Simulation summary

With PBEsol, we obtain for tetragonal WCaO₄ an arithmetic mean of the Voigt and Reuss shear moduli of 28.72 GPa, an E_Hill of 77.10 GPa, a second-order elastic constant C11 of 142.8 GPa, a second-order elastic constant C12 of 70.71 GPa, a second-order elastic constant C13 of 45.89 GPa and a second-order elastic constant C33 of 128.5 GPa. As measured, it has a shear modulus of 37.4 GPa (scheelite, single crystal, 298 K, isotropic average), a Young's modulus of 96 GPa, a C11 of 141 GPa (scheelite, single crystal, 298 K), a C12 of 62.6 GPa (tetragonal, single crystal, 298 K), a C13 of 50.4 GPa (single crystal, 293 K) and a C33 of 128 GPa (single crystal, 293 K).
Calculations on Ti2Nb2C3N (Cmmm) with PET-MAD-S 1.6 (machine-learned potential) yield an arithmetic mean of the Voigt and Reuss shear moduli of 164.5 GPa, an E_Hill of 403.2 GPa, a ν (Hill average) of 0.225, a longitudinal acoustic velocity (polycrystalline average) of 8.489 km/s, an aggregate shear-wave velocity VS of 5.055 km/s and an elastic Debye temperature θD of 756.3 K.
Calculations on ScAsSe3 (P21/m) with PET-OMAD-S (machine-learned potential) yield an arithmetic mean of the Voigt and Reuss shear moduli of 19.57 GPa, an E_Hill of 49.97 GPa, a ν (Hill average) of 0.277, a longitudinal acoustic velocity (polycrystalline average) of 3.564 km/s, an aggregate shear-wave velocity VS of 1.980 km/s and an elastic Debye temperature θD of 228.4 K.
With PET-OMat-S (machine-learned potential), we obtain for Zn₃Be₂S₂Te₃ (R3m, rhombohedral) an arithmetic mean of the Voigt and Reuss shear moduli of 25.92 GPa, an E_Hill of 67.08 GPa, a second-order elastic constant C11 of 85.97 GPa, a second-order elastic constant C12 of 40.83 GPa, a second-order elastic constant C13 of 29.82 GPa and a second-order elastic constant C33 of 116.7 GPa.
With PET-OMAD-S (machine-learned potential), we obtain for magnesium beryllium oxide (Mg₃BeO₄) (P6₃mc, hexagonal) an arithmetic mean of the Voigt and Reuss shear moduli of 56.37 GPa, an E_Hill of 148.5 GPa, a second-order elastic constant C11 of 210.0 GPa, a second-order elastic constant C12 of 103.7 GPa, a second-order elastic constant C13 of 102.7 GPa and a second-order elastic constant C33 of 183.1 GPa.
Calculations on AlGaPSb (Pmm2, orthorhombic) with PBEsol yield an arithmetic mean of the Voigt and Reuss shear moduli of 37.25 GPa, an E_Hill of 94.08 GPa, a ν (Hill average) of 0.263, an estimated Vickers hardness (empirical correlation) of 5.624 GPa and a longitudinal acoustic velocity (polycrystalline average) of 5.211 km/s.
With MACE-MPA-0 (machine-learned potential), we obtain for TiVMoCu (F-43m) an arithmetic mean of the Voigt and Reuss shear moduli of 50.64 GPa, an E_Hill of 137.1 GPa, a second-order elastic constant C11 of 198.4 GPa, a second-order elastic constant C12 of 135.4 GPa, a second-order elastic constant C44 of 69.60 GPa and a ν (Hill average) of 0.354.
With PET-OMat-S (machine-learned potential), we obtain for titanium hafnium carbide (Ti₂HfC₃) (Immm, orthorhombic) an arithmetic mean of the Voigt and Reuss shear moduli of 154.8 GPa, an E_Hill of 383.6 GPa, a ν (Hill average) of 0.239, a longitudinal acoustic velocity (polycrystalline average) of 7.618 km/s, an aggregate shear-wave velocity VS of 4.461 km/s and an elastic Debye temperature θD of 661.4 K.
With PBEsol, we obtain for LiAs₃O₈ (C2/m, monoclinic) an arithmetic mean of the Voigt and Reuss shear moduli of 26.55 GPa, an E_Hill of 64.58 GPa, a ν (Hill average) of 0.216, a longitudinal acoustic velocity (polycrystalline average) of 4.237 km/s, an aggregate shear-wave velocity VS of 2.550 km/s and an elastic Debye temperature θD of 364.8 K.
Calculations on copper silver aluminum oxide (CuAg₂Al₃O₆) (C2/m, monoclinic) with r²SCAN yield an arithmetic mean of the Voigt and Reuss shear moduli of 72.21 GPa, an E_Hill of 191.0 GPa, an ω_max(Γ) of the simulation cell of 736.9 cm-1, an E_mix (ref. CuAlO₂ and AgAlO₂, both R3̄m) of 13.63 meV atom⁻¹, a ν (Hill average) of 0.323 and a longitudinal acoustic velocity (polycrystalline average) of 6.811 km/s.
With MACE-MPA-0 (machine-learned potential), we obtain for ScNbP2 (R-3m) an arithmetic mean of the Voigt and Reuss shear moduli of 87.22 GPa, an E_Hill of 209.5 GPa, a second-order elastic constant C11 of 229.3 GPa, a second-order elastic constant C12 of 41.08 GPa, a second-order elastic constant C13 of 75.48 GPa and a second-order elastic constant C33 of 209.8 GPa.
With PET-OMAD-S (machine-learned potential), we obtain for W₂TiCN₂ (Amm2, orthorhombic) an arithmetic mean of the Voigt and Reuss shear moduli of 183.2 GPa, an E_Hill of 461.6 GPa, a ν (Hill average) of 0.259, a longitudinal acoustic velocity (polycrystalline average) of 6.695 km/s, an aggregate shear-wave velocity VS of 3.816 km/s and an elastic Debye temperature θD of 585.7 K.
With PET-OMAD-S (machine-learned potential), we obtain for AlIn₃P₂Sb₂ (Cm, monoclinic) an arithmetic mean of the Voigt and Reuss shear moduli of 24.23 GPa, an E_Hill of 63.23 GPa, a ν (Hill average) of 0.305, an estimated Vickers hardness (empirical correlation) of 3.659 GPa, a longitudinal acoustic velocity (polycrystalline average) of 4.160 km/s and an aggregate shear-wave velocity VS of 2.204 km/s.
Calculations on hafnon (HfSiO₄) with PET-OMAD-S (machine-learned potential) yield an arithmetic mean of the Voigt and Reuss shear moduli of 107.6 GPa, an E_Hill of 278.0 GPa, a second-order elastic constant C11 of 418.2 GPa, a second-order elastic constant C12 of 63.46 GPa, a second-order elastic constant C13 of 147.3 GPa and a second-order elastic constant C33 of 471.8 GPa. In the lab, it shows a Young's modulus of 297 GPa (powder, nanoindentation).
Calculations on pseudobrookite-type TiSc₂O₅ with rigid-ion Morse (force field) yield an arithmetic mean of the Voigt and Reuss shear moduli of 70.73 GPa, an E_Hill of 187.2 GPa, a ν (Hill average) of 0.324, a longitudinal acoustic velocity (polycrystalline average) of 8.737 km/s, an aggregate shear-wave velocity VS of 4.462 km/s and an elastic Debye temperature θD of 637.5 K.
Calculations on Hf₂PdCu₂ intermetallic (I4/mmm, tetragonal) with SevenNet-l3i5 (machine-learned potential) yield an arithmetic mean of the Voigt and Reuss shear moduli of 30.24 GPa, an E_Hill of 85.17 GPa, a second-order elastic constant C11 of 166.7 GPa, a second-order elastic constant C12 of 141.7 GPa, a second-order elastic constant C13 of 144.5 GPa and a second-order elastic constant C33 of 214.7 GPa.
With PBEsol, we obtain for scandium indium aluminum nitride (ScInAl₂N₄) (P2/m, monoclinic) an arithmetic mean of the Voigt and Reuss shear moduli of 146.5 GPa, an E_Hill of 360.7 GPa, a ν (Hill average) of 0.231, a longitudinal acoustic velocity (polycrystalline average) of 8.681 km/s and an aggregate shear-wave velocity VS of 5.137 km/s.
Calculations on ZnWN2 (P63/mmc) with PET-OMAD-S (machine-learned potential) yield an arithmetic mean of the Voigt and Reuss shear moduli of 87.15 GPa, an E_Hill of 236.3 GPa, a second-order elastic constant C11 of 512.2 GPa, a second-order elastic constant C12 of 215.4 GPa, a second-order elastic constant C13 of 138.8 GPa and a second-order elastic constant C33 of 458.5 GPa.
Calculations on Ti₅Ta intermetallic (P6̄2m, hexagonal) with HISS (remark: doubtful: the cell is unstable against strain in DFT) yield an arithmetic mean of the Voigt and Reuss shear moduli of 50.65 GPa, an E_Hill of 136.3 GPa, a second-order elastic constant C11 of 209.8 GPa, a second-order elastic constant C12 of 151.2 GPa, a second-order elastic constant C13 of 75.39 GPa and a second-order elastic constant C33 of 302.1 GPa.
Calculations on BeHgMnSe3 (Imm2) with PET-OMat-S (machine-learned potential) (remark: not the ground state) yield an arithmetic mean of the Voigt and Reuss shear moduli of 19.58 GPa, an E_Hill of 52.31 GPa, a ν (Hill average) of 0.336, a longitudinal acoustic velocity (polycrystalline average) of 3.704 km/s, an aggregate shear-wave velocity VS of 1.843 km/s and an elastic Debye temperature θD of 213.2 K.
Calculations on orthorhombic Ga2Se3 (Imm2) with PBEsol yield an arithmetic mean of the Voigt and Reuss shear moduli of 20.09 GPa, an E_Hill of 50.00 GPa, a ν (Hill average) of 0.244, a longitudinal acoustic velocity (polycrystalline average) of 3.405 km/s and an aggregate shear-wave velocity VS of 1.981 km/s. Experiment gives Ga2Se3 (F-43m) a Young's modulus of 60.5 GPa (Berkovich nanoindentation).
Calculations on cesium lithium tin fluoride (CsLiSnF₆) (P312, trigonal) with PBEsol yield an arithmetic mean of the Voigt and Reuss shear moduli of 10.53 GPa, an E_Hill of 27.58 GPa, a second-order elastic constant C11 of 40.43 GPa, a second-order elastic constant C12 of 17.99 GPa and a second-order elastic constant C13 of 15.23 GPa.
With PET-OMAD-S (machine-learned potential), we obtain for Ga₄P₂AsSb (I4̄2m, tetragonal) an arithmetic mean of the Voigt and Reuss shear moduli of 39.30 GPa, an E_Hill of 98.41 GPa, a second-order elastic constant C11 of 102.1 GPa, a second-order elastic constant C12 of 48.88 GPa, a second-order elastic constant C13 of 47.82 GPa and a second-order elastic constant C33 of 101.8 GPa.
Calculations on PdFe8 (I4/mmm) with PET-OMat-S (machine-learned potential) yield an arithmetic mean of the Voigt and Reuss shear moduli of 67.77 GPa, an E_Hill of 177.1 GPa, a second-order elastic constant C11 of 208.7 GPa, a second-order elastic constant C12 of 123.7 GPa, a second-order elastic constant C13 of 126.7 GPa and a second-order elastic constant C33 of 202.8 GPa.
With r²SCAN, we obtain for SrBaLiO₆I (R3, rhombohedral) (remark: doubtful: the cell is unstable against strain in DFT) an arithmetic mean of the Voigt and Reuss shear moduli of 52.65 GPa, an E_Hill of 132.6 GPa, a ν (Hill average) of 0.259, a longitudinal acoustic velocity (polycrystalline average) of 5.296 km/s, an aggregate shear-wave velocity VS of 3.021 km/s and an elastic Debye temperature θD of 424.1 K.
Calculations on Mo2O2Br7Cl (P1) with rVV10 yield an arithmetic mean of the Voigt and Reuss shear moduli of 10.71 GPa, an E_Hill of 27.32 GPa, an ω_max(Γ) of the simulation cell of 901.5 cm-1, an E_mix (ref. MoOCl₄ and MoOBr₄, both I4) of 1.170 meV atom⁻¹ and a ν (Hill average) of 0.275.
With rVV10, we obtain for PtZrHfSe₃STe₂ (Cm, monoclinic) an arithmetic mean of the Voigt and Reuss shear moduli of 19.84 GPa, an E_Hill of 49.91 GPa, an ω_max(Γ) of the simulation cell of 352.4 cm-1 and a ν (Hill average) of 0.258.
Calculations on ReRu2 (P63/mmc) with PET-OMat-S (machine-learned potential) yield an arithmetic mean of the Voigt and Reuss shear moduli of 168.5 GPa, an E_Hill of 427.2 GPa, a second-order elastic constant C11 of 525.2 GPa, a second-order elastic constant C12 of 217.3 GPa, a second-order elastic constant C13 of 169.4 GPa and a second-order elastic constant C33 of 594.3 GPa.
With PET-OMAD-S (machine-learned potential), we obtain for Ti₄Nb₃ intermetallic (R3̄m, rhombohedral) (remark: doubtful: it relaxed to a cell whose proportions differ from the given one's by over 8%) an arithmetic mean of the Voigt and Reuss shear moduli of 8.33 GPa, an E_Hill of 24.41 GPa, a second-order elastic constant C11 of 128.8 GPa, a second-order elastic constant C12 of 106.3 GPa, a second-order elastic constant C13 of 105.7 GPa and a second-order elastic constant C33 of 148.1 GPa.
With PET-OMAD-S (machine-learned potential), we obtain for RbIrSe2 (R-3m) an arithmetic mean of the Voigt and Reuss shear moduli of 32.75 GPa, an E_Hill of 84.34 GPa, a second-order elastic constant C11 of 134.9 GPa, a second-order elastic constant C12 of 42.29 GPa, a second-order elastic constant C13 of 43.83 GPa and a second-order elastic constant C33 of 82.01 GPa.
Calculations on nickel zinc arsenide (NiZnAs) (F4̄3m, cubic) with MACE-MPA-0 (machine-learned potential) yield an arithmetic mean of the Voigt and Reuss shear moduli of 29.20 GPa, an E_Hill of 80.42 GPa, a second-order elastic constant C11 of 138.1 GPa, a second-order elastic constant C12 of 94.21 GPa, a second-order elastic constant C44 of 35.38 GPa and a ν (Hill average) of 0.377.
With r²SCAN, we obtain for CaRuO3 (Cmcm) an arithmetic mean of the Voigt and Reuss shear moduli of 91.69 GPa, an E_Hill of 235.4 GPa, an ω_max(Γ) of the simulation cell of 645.9 cm-1, a ν (Hill average) of 0.284, a longitudinal acoustic velocity (polycrystalline average) of 7.337 km/s and an aggregate shear-wave velocity VS of 4.030 km/s.